Computed values

Ru4EuSb12 (Im-3) | r²SCAN+rVV10 | longitudinal elastic wave velocity: 4.59 km/s | transverse sound velocity v_t: 2.51 km/s | θ_D: 288 K; vs experiment: Debye temperature 262 K (filled skutterudite, single crystal, calorimetric, fitted together with an Einstein mode)
CdSb-type zinc monoantimonide | PBE+D3 | longitudinal elastic wave velocity: 3.85 km/s | transverse sound velocity v_t: 2.17 km/s | θ_D: 248 K; vs experiment: longitudinal speed of sound 3.91 km/s (at room temperature, from ultrasonic elastic constants), transverse speed of sound 2.25 km/s (at room temperature, from ultrasonic elastic constants), Debye temperature 248 K (orthorhombic ZnSb, single crystal, calorimetric, heat capacity)